DFT results

According to DFT-PBEsol, tetragonal BeCN2 (I-4m2) (-1% uniaxial deformation along [001]) has a lowest optical phonon at the zone centre (negative if imaginary) of 360.7 cm⁻¹.
Measurements on unstrained ReO3 (Pm-3m) find a band gap of 0 eV (a metal, no gap). According to DFT-HSE06, cubic rhenium trioxide (Pm-3m) (+1.5% axial strain along [111] at fixed cross-section) has a theoretical band gap of 0.0 eV.